DFT results

## chalcopyrite magnesium silicon phosphide, temperature: 300
Boltzmann equation in r2SCAN results
mean lattice thermal conductivity in r2SCAN at 300 K: 26.4 W/(m K)
lattice thermal conductivity in its worst direction at 300 K by the Boltzmann equation in r2SCAN: 26.03 W/(m K)
ratio of the best direction's lattice thermal conductivity to the worst's at 300 K by the Boltzmann equation in r2SCAN: 1.02
mean width of the phonons, as a share of their frequency, at 300 K by the Boltzmann equation in r2SCAN: 0.58 %
share of the lattice thermal conductivity that is tunnelling between modes at 300 K by the Boltzmann equation in r2SCAN: 0.86 %

## delafossite copper(I) aluminate (R-3m, No. 166), temperature: 300
Boltzmann equation in r2SCAN results
mean lattice thermal conductivity in r2SCAN at 300 K: 62.9 W/(m K)
lattice thermal conductivity in its worst direction at 300 K by the Boltzmann equation in r2SCAN: 56.45 W/(m K)
ratio of the best direction's lattice thermal conductivity to the worst's at 300 K by the Boltzmann equation in r2SCAN: 1.34
mean width of the phonons, as a share of their frequency, at 300 K by the Boltzmann equation in r2SCAN: 1.73 %
share of the lattice thermal conductivity that is tunnelling between modes at 300 K by the Boltzmann equation in r2SCAN: 0.24 %
measured: thermal conductivity = 3.5 W/(m K) (delafossite, 298 K, bulk material)

## ZnGaGeN3 (Cc, No. 9), temperature: 300
Boltzmann equation in r2SCAN results
mean lattice thermal conductivity in r2SCAN at 300 K: 72.2 W/(m K)
lattice thermal conductivity in its worst direction at 300 K by the Boltzmann equation in r2SCAN: 68.92 W/(m K)
ratio of the best direction's lattice thermal conductivity to the worst's at 300 K by the Boltzmann equation in r2SCAN: 1.09
mean width of the phonons, as a share of their frequency, at 300 K by the Boltzmann equation in r2SCAN: 0.62 %
share of the lattice thermal conductivity that is tunnelling between modes at 300 K by the Boltzmann equation in r2SCAN: 0.25 %

## LaAcAl2O6 (Fm-3m, No. 225), temperature: 300
Boltzmann equation in r2SCAN results
mean lattice thermal conductivity in r2SCAN at 300 K: 8.9 W/(m K)
lattice thermal conductivity in its worst direction at 300 K by the Boltzmann equation in r2SCAN: 8.87 W/(m K)
ratio of the best direction's lattice thermal conductivity to the worst's at 300 K by the Boltzmann equation in r2SCAN: 1.00
mean width of the phonons, as a share of their frequency, at 300 K by the Boltzmann equation in r2SCAN: 2.22 %
share of the lattice thermal conductivity that is tunnelling between modes at 300 K by the Boltzmann equation in r2SCAN: 7.23 %

## α-PbO2-type SnO2 (Pbcn), temperature: 300
Boltzmann equation in r2SCAN results
mean lattice thermal conductivity in r2SCAN at 300 K: 28.0 W/(m K)
lattice thermal conductivity in its worst direction at 300 K by the Boltzmann equation in r2SCAN: 25.12 W/(m K)
ratio of the best direction's lattice thermal conductivity to the worst's at 300 K by the Boltzmann equation in r2SCAN: 1.25
mean width of the phonons, as a share of their frequency, at 300 K by the Boltzmann equation in r2SCAN: 0.70 %
share of the lattice thermal conductivity that is tunnelling between modes at 300 K by the Boltzmann equation in r2SCAN: 0.95 %
measured: SnO2 (P42/mnm): thermal conductivity = 29.5 W/(m K) (ceramic, 338.2 K, 98 wt% SnO2, bulk density 6.5 g/cm3)

## Zn3BeS4 (P63mc, No. 186), temperature: 300
Boltzmann equation in r2SCAN results
mean lattice thermal conductivity in r2SCAN at 300 K: 18.0 W/(m K)
lattice thermal conductivity in its worst direction at 300 K by the Boltzmann equation in r2SCAN: 17.24 W/(m K)
ratio of the best direction's lattice thermal conductivity to the worst's at 300 K by the Boltzmann equation in r2SCAN: 1.12
mean width of the phonons, as a share of their frequency, at 300 K by the Boltzmann equation in r2SCAN: 0.76 %
share of the lattice thermal conductivity that is tunnelling between modes at 300 K by the Boltzmann equation in r2SCAN: 0.91 %

## MnGeO4 (Cmmm, No. 65), temperature: 300
Boltzmann equation in r2SCAN results
remark: without scattering by spins
mean lattice thermal conductivity in r2SCAN at 300 K: 45.3 W/(m K)
lattice thermal conductivity in its worst direction at 300 K by the Boltzmann equation in r2SCAN: 31.10 W/(m K)
ratio of the best direction's lattice thermal conductivity to the worst's at 300 K by the Boltzmann equation in r2SCAN: 2.10

## Al2SeO6 (Pnnm, No. 58), temperature: 300
Boltzmann equation in r2SCAN results
mean lattice thermal conductivity in r2SCAN at 300 K: 27.1 W/(m K)
lattice thermal conductivity in its worst direction at 300 K by the Boltzmann equation in r2SCAN: 22.65 W/(m K)
ratio of the best direction's lattice thermal conductivity to the worst's at 300 K by the Boltzmann equation in r2SCAN: 1.34
mean width of the phonons, as a share of their frequency, at 300 K by the Boltzmann equation in r2SCAN: 0.75 %
share of the lattice thermal conductivity that is tunnelling between modes at 300 K by the Boltzmann equation in r2SCAN: 1.47 %

## Be3GePN5 (P21, No. 4), temperature: 300
Boltzmann equation in r2SCAN results
mean lattice thermal conductivity in r2SCAN at 300 K: 56.5 W/(m K)
lattice thermal conductivity in its worst direction at 300 K by the Boltzmann equation in r2SCAN: 43.38 W/(m K)
ratio of the best direction's lattice thermal conductivity to the worst's at 300 K by the Boltzmann equation in r2SCAN: 1.57
mean width of the phonons, as a share of their frequency, at 300 K by the Boltzmann equation in r2SCAN: 0.22 %
share of the lattice thermal conductivity that is tunnelling between modes at 300 K by the Boltzmann equation in r2SCAN: 0.33 %

## Ti2CoCuSn2 (P-4m2, No. 115), temperature: 300
Boltzmann equation in r2SCAN results
mean lattice thermal conductivity in r2SCAN at 300 K: 12.0 W/(m K)
lattice thermal conductivity in its worst direction at 300 K by the Boltzmann equation in r2SCAN: 10.21 W/(m K)
ratio of the best direction's lattice thermal conductivity to the worst's at 300 K by the Boltzmann equation in r2SCAN: 1.27
mean width of the phonons, as a share of their frequency, at 300 K by the Boltzmann equation in r2SCAN: 0.64 %
share of the lattice thermal conductivity that is tunnelling between modes at 300 K by the Boltzmann equation in r2SCAN: 0.95 %

## ZrTiRu3RhAlSi (R3m, No. 160), temperature: 300
Boltzmann equation in r2SCAN results
remark: without scattering by electrons
mean lattice thermal conductivity in r2SCAN at 300 K: 15.0 W/(m K)
lattice thermal conductivity in its worst direction at 300 K by the Boltzmann equation in r2SCAN: 14.83 W/(m K)
ratio of the best direction's lattice thermal conductivity to the worst's at 300 K by the Boltzmann equation in r2SCAN: 1.03

## BePt4S5 (P-4m2), temperature: 300
Boltzmann equation in r2SCAN results
mean lattice thermal conductivity in r2SCAN at 300 K: 43.2 W/(m K)
lattice thermal conductivity in its worst direction at 300 K by the Boltzmann equation in r2SCAN: 15.52 W/(m K)
ratio of the best direction's lattice thermal conductivity to the worst's at 300 K by the Boltzmann equation in r2SCAN: 3.68
mean width of the phonons, as a share of their frequency, at 300 K by the Boltzmann equation in r2SCAN: 0.30 %
share of the lattice thermal conductivity that is tunnelling between modes at 300 K by the Boltzmann equation in r2SCAN: 0.00 %

## Li2BeGeS4 (I-4, No. 82), temperature: 300
Boltzmann equation in r2SCAN results
mean lattice thermal conductivity in r2SCAN at 300 K: 14.6 W/(m K)
lattice thermal conductivity in its worst direction at 300 K by the Boltzmann equation in r2SCAN: 13.43 W/(m K)
ratio of the best direction's lattice thermal conductivity to the worst's at 300 K by the Boltzmann equation in r2SCAN: 1.27
mean width of the phonons, as a share of their frequency, at 300 K by the Boltzmann equation in r2SCAN: 0.85 %
share of the lattice thermal conductivity that is tunnelling between modes at 300 K by the Boltzmann equation in r2SCAN: 0.74 %

## Cs8AuTl3In8 (R-3c, No. 167), temperature: 300
Boltzmann equation in r2SCAN results
mean lattice thermal conductivity in r2SCAN at 300 K: 0.18 W/(m K)
lattice thermal conductivity in its worst direction at 300 K by the Boltzmann equation in r2SCAN: 0.17 W/(m K)
ratio of the best direction's lattice thermal conductivity to the worst's at 300 K by the Boltzmann equation in r2SCAN: 1.06
mean width of the phonons, as a share of their frequency, at 300 K by the Boltzmann equation in r2SCAN: 7.74 %
share of the lattice thermal conductivity that is tunnelling between modes at 300 K by the Boltzmann equation in r2SCAN: 38.07 %

## RbK3Hg4Sb4Te10Se2 (Pm), temperature: 300
Boltzmann equation in r2SCAN results
mean lattice thermal conductivity in r2SCAN at 300 K: 0.24 W/(m K)
lattice thermal conductivity in its worst direction at 300 K by the Boltzmann equation in r2SCAN: 0.20 W/(m K)
ratio of the best direction's lattice thermal conductivity to the worst's at 300 K by the Boltzmann equation in r2SCAN: 1.42
mean width of the phonons, as a share of their frequency, at 300 K by the Boltzmann equation in r2SCAN: 7.22 %
share of the lattice thermal conductivity that is tunnelling between modes at 300 K by the Boltzmann equation in r2SCAN: 38.04 %

## ordered Ga0.5Al0.5N (P3m1, No. 156), temperature: 300
Boltzmann equation in r2SCAN results
mean lattice thermal conductivity in r2SCAN at 300 K: 188.9 W/(m K)
lattice thermal conductivity in its worst direction at 300 K by the Boltzmann equation in r2SCAN: 135.87 W/(m K)
ratio of the best direction's lattice thermal conductivity to the worst's at 300 K by the Boltzmann equation in r2SCAN: 1.59
mean width of the phonons, as a share of their frequency, at 300 K by the Boltzmann equation in r2SCAN: 0.31 %
share of the lattice thermal conductivity that is tunnelling between modes at 300 K by the Boltzmann equation in r2SCAN: 0.03 %

## yttrium(III) oxide (Y2O3) (R-3c, No. 167), temperature: 300
Boltzmann equation in r2SCAN results
mean lattice thermal conductivity in r2SCAN at 300 K: 13.4 W/(m K)
lattice thermal conductivity in its worst direction at 300 K by the Boltzmann equation in r2SCAN: 12.60 W/(m K)
ratio of the best direction's lattice thermal conductivity to the worst's at 300 K by the Boltzmann equation in r2SCAN: 1.09
mean width of the phonons, as a share of their frequency, at 300 K by the Boltzmann equation in r2SCAN: 1.58 %
share of the lattice thermal conductivity that is tunnelling between modes at 300 K by the Boltzmann equation in r2SCAN: 2.44 %
measured: Y2O3 (Ia-3): thermal conductivity = 12.8 W/(m K) (295 K)

## cesium stannate (Cs2SnO3) (Cmcm, No. 63), temperature: 300
Boltzmann equation in r2SCAN results
mean lattice thermal conductivity in r2SCAN at 300 K: 1.23 W/(m K)
lattice thermal conductivity in its worst direction at 300 K by the Boltzmann equation in r2SCAN: 0.61 W/(m K)
ratio of the best direction's lattice thermal conductivity to the worst's at 300 K by the Boltzmann equation in r2SCAN: 3.76
mean width of the phonons, as a share of their frequency, at 300 K by the Boltzmann equation in r2SCAN: 6.30 %
share of the lattice thermal conductivity that is tunnelling between modes at 300 K by the Boltzmann equation in r2SCAN: 18.00 %

## IrPS (P213, No. 198), temperature: 300
Boltzmann equation in r2SCAN results
mean lattice thermal conductivity in r2SCAN at 300 K: 50.6 W/(m K)
lattice thermal conductivity in its worst direction at 300 K by the Boltzmann equation in r2SCAN: 50.62 W/(m K)
ratio of the best direction's lattice thermal conductivity to the worst's at 300 K by the Boltzmann equation in r2SCAN: 1.00
mean width of the phonons, as a share of their frequency, at 300 K by the Boltzmann equation in r2SCAN: 0.18 %
share of the lattice thermal conductivity that is tunnelling between modes at 300 K by the Boltzmann equation in r2SCAN: 0.12 %

## Y2ScH3O3 (Imm2, No. 44), temperature: 300
Boltzmann equation in r2SCAN results
mean lattice thermal conductivity in r2SCAN at 300 K: 12.6 W/(m K)
lattice thermal conductivity in its worst direction at 300 K by the Boltzmann equation in r2SCAN: 12.40 W/(m K)
ratio of the best direction's lattice thermal conductivity to the worst's at 300 K by the Boltzmann equation in r2SCAN: 1.03
mean width of the phonons, as a share of their frequency, at 300 K by the Boltzmann equation in r2SCAN: 1.91 %
share of the lattice thermal conductivity that is tunnelling between modes at 300 K by the Boltzmann equation in r2SCAN: 2.18 %

## Mg4Zr13O30 (P-1, No. 2), temperature: 300
Boltzmann equation in r2SCAN results
mean lattice thermal conductivity in r2SCAN at 300 K: 1.5 W/(m K)
lattice thermal conductivity in its worst direction at 300 K by the Boltzmann equation in r2SCAN: 1.32 W/(m K)
ratio of the best direction's lattice thermal conductivity to the worst's at 300 K by the Boltzmann equation in r2SCAN: 1.32
mean width of the phonons, as a share of their frequency, at 300 K by the Boltzmann equation in r2SCAN: 7.25 %
share of the lattice thermal conductivity that is tunnelling between modes at 300 K by the Boltzmann equation in r2SCAN: 68.55 %

## Os2ZrSn (Fm-3m, No. 225), temperature: 300
Boltzmann equation in r2SCAN results
mean lattice thermal conductivity in r2SCAN at 300 K: 23.3 W/(m K)
lattice thermal conductivity in its worst direction at 300 K by the Boltzmann equation in r2SCAN: 23.28 W/(m K)
ratio of the best direction's lattice thermal conductivity to the worst's at 300 K by the Boltzmann equation in r2SCAN: 1.00
mean width of the phonons, as a share of their frequency, at 300 K by the Boltzmann equation in r2SCAN: 0.32 %
share of the lattice thermal conductivity that is tunnelling between modes at 300 K by the Boltzmann equation in r2SCAN: 0.67 %

## ordered In0.25Ga0.75N (Pmn21, No. 31), temperature: 300
Boltzmann equation in r2SCAN results
mean lattice thermal conductivity in r2SCAN at 300 K: 77.5 W/(m K)
lattice thermal conductivity in its worst direction at 300 K by the Boltzmann equation in r2SCAN: 68.58 W/(m K)
ratio of the best direction's lattice thermal conductivity to the worst's at 300 K by the Boltzmann equation in r2SCAN: 1.24
mean width of the phonons, as a share of their frequency, at 300 K by the Boltzmann equation in r2SCAN: 0.23 %
share of the lattice thermal conductivity that is tunnelling between modes at 300 K by the Boltzmann equation in r2SCAN: 0.18 %
measured: In0.25Ga0.75N (alloy, P63mc): thermal conductivity = 2.8 W/(m K) (film, 608 nm, 295 K, time-domain thermoreflectance)

## pyrite-type ruthenium disulphide, temperature: 300
Boltzmann equation in r2SCAN results
mean lattice thermal conductivity in r2SCAN at 300 K: 29.2 W/(m K)
lattice thermal conductivity in its worst direction at 300 K by the Boltzmann equation in r2SCAN: 29.22 W/(m K)
ratio of the best direction's lattice thermal conductivity to the worst's at 300 K by the Boltzmann equation in r2SCAN: 1.00
mean width of the phonons, as a share of their frequency, at 300 K by the Boltzmann equation in r2SCAN: 0.30 %
share of the lattice thermal conductivity that is tunnelling between modes at 300 K by the Boltzmann equation in r2SCAN: 1.00 %
measured: thermal conductivity = 20 W/(m K) (polycrystal, 300 K)